Calculated properties

Calculations on LaAu6Si2 in P4/mmm, tetragonal (under biaxial strain of +0.8% in the (001) plane) with DFT (r2SCAN) yield a volume of 18.8 Å³ per atom.
Calculations on WMo2CrC4 in Cm, monoclinic with DFT (r2SCAN) yield a formation energy of -0.09 eV per atom.
With GW (G0W0@HSE06), we obtain for C4H11NO2Se in Pmn21 a calculated smallest direct gap of 7.710 eV.
Calculations on In4GaP3As2 in Imm2 (+2% biaxial strain in the (001) plane) with DFT-PBEsol yield a volume of 25.7 Å³ per atom.
Calculations on FeNi5 in Cmmm (+1.5% uniaxial strain along [001]) with DFT-PBEsol yield a lattice constant a of 3.460 Å, a lattice constant b of 10.34 Å, a lattice constant c of 3.541 Å, a density of 9.161 g/cm³, a mean distance to the nearest neighbour of 2.432 Å and a shortest distance from Fe to its first shell of neighbours of 2.427 Å.
With DFT (r2SCAN), we obtain for Sn4Ge2Se3Te3 in P2/m (-1% biaxial strain in the (001) plane) a lattice constant a of 7.311 Å, a lattice constant b of 4.240 Å, a lattice constant c of 10.65 Å, a density of 6.234 g/cm³, a mean distance to the nearest neighbour of 2.963 Å and a shortest distance from Sn to its first shell of neighbours of 2.980 Å.
With DFT-PBEsol, we obtain for Ti5MoFe6 in Immm, orthorhombic (under uniaxial strain of +3.6% in the [100] direction) a lattice constant a of 4.282 Å, a lattice constant b of 5.796 Å, a lattice constant c of 12.21 Å, a density of 7.350 g/cm³, a mean distance to the nearest neighbour of 2.492 Å and a shortest distance from Fe to its first shell of neighbours of 2.489 Å.
Calculations on CuAu-ordered CuInS2 in P-4m2 with PBE0 yield a calculated band gap of 1.29 eV. In experiments on CuInS2 (chalcopyrite, I-42d), the band gap is 1.53 eV.
Calculations on LuNbSe4 in C2/c, monoclinic (under biaxial strain of +1% in the (001) plane) with PET-OMat-S (machine-learned potential) yield an energy relative to the unstrained cell of 0.982 meV/atom and a mean in-plane stress, positive in tension of 0.631 GPa.
Calculations on MnP-type ZrTe in Pnma, orthorhombic (3 GPa) with MACE-MPA-0 (machine-learned potential) yield a volume of 23.8 Å³ per atom. When ZrTe (Pnma) at ambient pressure is measured, the volume is 24.20 Å³/atom (293 K, diffraction).
Calculations on IrGe2 in Fm-3m, cubic with DFT (r2SCAN) yield a bulk modulus of 158 GPa.
Calculations on HfZn in P4/nmm with DFT-PBEsol yield a bulk modulus of 113 GPa.
Calculations on CaLiP in P63/mmc, hexagonal (in the unit cell of SrLiP) with hybrid DFT (HSE06) yield a calculated band gap of 2.24 eV.
Calculations on Ta4MoSi3 in Cmmm, orthorhombic (2 GPa) with r2SCAN-L yield a density of states within about 0.2 eV of the Fermi level of 0.563 states/eV per atom.
With DFT-PBEsol, we obtain for CrCo4 in I4/m (remark: doubtful) a lattice constant a of 5.466 Å, a lattice constant c of 3.434 Å, a density of 9.314 g/cm³ and a mean distance to the nearest neighbour of 2.434 Å.
Calculations on CoCu in R-3m, rhombohedral (10 GPa) with DFT (r2SCAN) yield a magnetic moment of 0.87 μB per atom.
Calculations on ZrAu2Al in Fm-3m with DFT (r2SCAN) yield a bulk modulus of 150 GPa.
Calculations on BaPtIrSi2 in I-4m2 with DFT (r2SCAN) yield a volume of 21.2 Å³ per atom.
With GFN1-xTB (tight binding), we obtain for Pb5HgSe6 in C2/m (+1.5% biaxial strain in the (001) plane) a volume of 25.8 Å³ per atom.
With DFT-PBEsol, we obtain for ordered Mg0.25Cd0.5Zn0.25S in P-42m, tetragonal (in the unit cell of MgCd2ZnSe4) a mean distance to the nearest neighbour of 2.515 Å and a mean distance from the S site to its 4 nearest neighbours of 2.573 Å.
Calculations on NbMo2O8 in C2/m with v2-sregTM yield a density of states within about 0.4 eV of the Fermi level of 0.230 states/eV per atom.
With DFT (r2SCAN), we obtain for Cu2HfTe3 in Imm2, orthorhombic an electron effective mass of 0.71 electron masses.
Calculations on Ba6Ni5O15 in R32, rhombohedral (6 GPa) with MACE-MPA-0 (machine-learned potential) yield a volume of 13.6 Å³ per atom.
With hybrid DFT (HSE06), we obtain for CoTiCl6 in R-3, rhombohedral (remark: doubtful: two programs disagree under PBEsol) an extinction coefficient at 589 nm of 0.000.